BiSnSbTe$_4$ in R3m, no. 160, free-standing 2D crystal, 2 monolayers | DFT-r2SCAN (remark: doubtful) | valence band maximum below the vacuum level 4.92 eV
Al$_5$GaAs$_2$P$_4$ in Pm, no. 6 | GFN1-xTB (tight binding) | shear modulus (VRH average) 35.32 GPa | VRH Young's modulus 90.53 GPa | maximum zone-centre vibrational frequency of the computational cell 418.7 cm⁻¹ | ΔE$_{mix}$ vs. Pmm2 GaAl$_5$As$_6$ and Pmm2 GaAl$_5$P$_6$ -26.48 meV atom⁻¹
V3Ga in Cmmm, (010) surface, 8.3 Å film | DFT-PBE | calculated electronic band gap 0.00 eV [expt.: bulk V3Ga (Pm-3n): band gap 0 eV (a metal, no gap)]
diamond cubic silicon | optB88-vdW | shear modulus (VRH average) 63.51 GPa | VRH Young's modulus 153.8 GPa | elastic tensor component C$_{11}$ 153.2 GPa | elastic tensor component C$_{12}$ 56.23 GPa | elastic tensor component C$_{44}$ 76.08 GPa [expt.: shear modulus 68.9 GPa, Young's modulus 170 GPa (single crystal, bulk value), C11 167.5 GPa (diamond), C12 63.9 GPa (diamond, 300 K), C44 79.6 GPa (cubic, single crystal, 298 K)]
BiLiCl$_4$ in C2/m, no. 12, free-standing 2D crystal, number of layers: 1 | PBE0@PBE | calculated electronic band gap 4.57 eV
silver cobalt oxide (AgCoO$_2$) in R$\bar{3}$m, no. 166, (11$\bar{2}$0) slab, t$_{film}$ = 4.3 Å | DFT-PBEsol | calculated electronic band gap 0.00 eV
Ru4Rh in P63/mmc, Pt substituting for Rh, 16.7% Pt | DFT-PBE | unit-cell parameter a 2.723 angstrom | cell length c 21.59 angstrom | average nearest-neighbor distance at the 12-coordinate dopant site 2.723 angstrom | volumetric strain based on volume per atom 0.305 %
BaCa3F4Cl4 in I4mm | DFT-r2SCAN | transverse acoustic velocity v$_T$ in polycrystalline form 2.487 km/s | Debye characteristic temperature from elastic data 310.6 K
HfSSe, free-standing 2D crystal | DFT (LDA) | valence band maximum below the vacuum level 5.89 eV
InCuSSe(11$\bar{2}$0) surface in P3m1, no. 156, t$_{film}$ = 4.0 Å | WC (remark: doubtful: it includes the strain energy of another functional's geometry) | γ$_{surf}$ 0.32 J m-2
AlY$_2$LaO$_6$ in R3, no. 146 | DFT-PBEsol | average high-frequency dielectric constant 4.316 | directionally averaged long-wavelength refractive index 2.078
titanium disulfide (TiS$_2$) in P$\bar{3}$m1, no. 164 | DFT (LDA) (remark: doubtful: it includes the strain energy of another functional's geometry) | formation enthalpy -1.46 eV/atom [expt.: formation enthalpy -407.1 kJ/mol (A (low-temperature solid), 298 K)]
Ge3Si7 in Cm, neutral Ge-on-Si antisite (site 4 of 7), 30-atom cell, Si-rich | MS2 (remark: doubtful: it includes the strain energy of another functional's geometry) | formation enthalpy -0.08 eV
Ga$_2$SeS in P$\bar{3}$m1, no. 164, free-standing 2D crystal, 3 monolayers | r²SCAN+D3(BJ) (remark: doubtful) | valence band maximum below the vacuum level 5.96 eV
SnHf$_2$SiO$_8$ in Pm, no. 6 | DFT-PBE | directional harmonic mean hole mass ⟨1/m$_h$*⟩⁻¹ 1.911 m_0
hexagonal tungsten mononitride(11$\bar{2}$0) surface in P$\bar{6}$m2, no. 187, t$_{film}$ = 5.7 Å | DFT-PBEsol | electron work function 4.54 eV [expt.: WN (phase not stated): work function 5 eV (capacitor top electrode material)]
CoCr$_3$S$_4$Br$_4$ in Amm2, no. 38, free-standing 2D crystal, 2 monolayers | rev-vdW-DF2 | net magnetization 0.75 μB per atom
B11 CuTi(100) surface, t$_{film}$ = 7.8 Å | DFT-PBEsol (remark: doubtful: it includes the strain energy of another functional's geometry) | γ$_{surf}$ 2.28 J m-2
Be$_2$CaCS in P3m1, no. 156 | PET-OMat-S (machine-learned potential) | mean atomic volume 12.9 A^3/atom
Ag2PdSn in Pmn21, (100) surface, 4.7 Å film | DFT-PBEsol (remark: doubtful) | density of electronic states g(E) within roughly 0.2 eV on either side of the Fermi level 0.442 states/eV per atom
PdAl in P213, (001) surface, 7.4 Å film | SevenNet-l3i5 (machine-learned potential) | γ$_{surf}$ 1.29 J m-2
Li2BiAsO6 in R3 | AM05 | calculated electronic band gap 1.56 eV
NiFe$_3$, thin (111)-oriented layer, thickness t ≈ 8 Å | DFT-PBEsol | net magnetization 2.01 μB per atom
zinc-blende gallium arsenide | DFT-PBEsol | calculated smallest valence-to-conduction band gap at the same k-point 0.379 eV [expt.: band gap 1.4 eV (cubic, 298 K)]